ReWO$_6$, nanosheet, biaxially strained in plane by +4.8% by PBE → calculated band gap 0.00 eV
ordered Ge$_{0.25}$Si$_{0.75}$O$_2$ in Immm, under +6.75% shear between [010] and [100] by LDA (VWN) → calculated band gap 3.74 eV
InTl$_2$Cl$_3$ in Cmmm, cell parameters taken from Tl$_2$InBr$_3$ by HSE06@PBE → calculated band gap 2.43 eV
1T-SnSSe, ordered, space group P3m1, 50% unlike pairs by GLLB-SC → calculated band gap 1.77 eV; vs lab value: SnSSe (alloy, P-3m1): band gap 1.59 eV (nanostructure, diffuse reflectance)
Bi$_3$Tl$_2$LiSe$_6$ in C2/m by r²SCAN → calculated band gap 0.68 eV
AlCu$_4$Si in P-6m2, cell parameters taken from Ni$_4$AlSi by PBEsol → calculated band gap 0.00 eV
Sn$_2$GePb$_5$ in Pmm2, (001) plane strained biaxially by +2% by PBEsol → calculated band gap 0.00 eV
ScAgF$_4$ in P4/mmm, under 4 GPa pressure by LDA → calculated band gap 1.88 eV
ordered MgGa$_{0.5}$Al$_{1.5}$O$_4$ in C2/m, (100) plane strained biaxially by -2.4% by PBEsol+D3 → calculated band gap 3.87 eV
Ge2Sb2O5 in P-3m1 by r²SCAN+rVV10 → calculated band gap 0.00 eV
Sr2AlBiO6 in Fm-3m by r²SCAN+D3(BJ) → calculated band gap 0.97 eV
Zr$_3$La$_4$O$_{12}$ in R-3, cell parameters taken from La$_4$Ti$_3$O$_{12}$ by HSE06 → calculated band gap 5.51 eV
alpha-SnSe in Pnma, +1.5% [010] uniaxial strain by rev-vdW-DF2 → calculated band gap 0.65 eV; vs lab value: unstrained SnSe (orthorhombic Pnma layered): band gap 0.94 eV (powder, 300 K, diffuse reflectance)
Rh6PbGe in P-6m2 by PBEsol → calculated band gap 0.00 eV
Cd3Be3SSe5 in P3m1 by HSEsol → calculated band gap 1.76 eV
TiGeO$_4$ in Cmmm by r²SCAN+D3(BJ) → calculated band gap 1.72 eV
MoNbN$_2$ in P6$_3$/mmc, +2.4% [0001] uniaxial strain by PBE → calculated band gap 0.00 eV
CdGeO$_3$ in R-3c, (0001) biaxial strain, ε$_∥$ = +2%, ε$_⊥$ = 0 by PBEsol → calculated band gap 0.71 eV
Lu$_2$La$_2$N$_3$F$_3$ in Pm by PBEsol → calculated band gap 1.16 eV
ReMoO5 in Cc by PBE → calculated band gap 0.00 eV
AuSO$_3$ in P2$_1$/m by LDA+U → calculated band gap 0.24 eV
SnSiO4 in Pmn21, -0.75% biaxial strain in the (100) plane by PBEsol → calculated band gap 2.10 eV
ordered In$_{0.5}$Al$_{0.5}$Bi in R3m by r²SCAN → calculated band gap 0.00 eV
Te in Pm-3m, (110) plane strained biaxially by -1.5% by MS2 → calculated band gap 0.00 eV; vs lab value: unstrained Te (trigonal): band gap 0.33 eV (thermal gap)
2H-MnBaO$_3$ in P6$_3$/mmc by r²SCAN → calculated band gap 1.18 eV
ZrSi2C3 in P63mc by HSE03 → calculated band gap 1.15 eV
C15 Bi$_2$Rb by r²SCAN+D4 → calculated band gap 0.00 eV; vs lab value: band gap 0 eV (a metal, no gap)
O3-NaCoO2 in R-3m by GW (G0W0@PBE) → calculated band gap 1.94 eV
h-BN in P6$_3$/mmc by PBE0@PBE → calculated band gap 5.56 eV; vs lab value: band gap 6.0 eV (hexagonal)
ordered MoSSe$_{0.5}$Te$_{0.5}$ in P3m1 by r²SCAN → calculated band gap 0.47 eV
Zr$_2$SnCGe$_2$ in P3m1 by LDA → calculated band gap 0.00 eV
TiSiO4 in Cmmm, +1% uniaxial strain along [001] by GW (G0W0@PBE) → calculated band gap 2.69 eV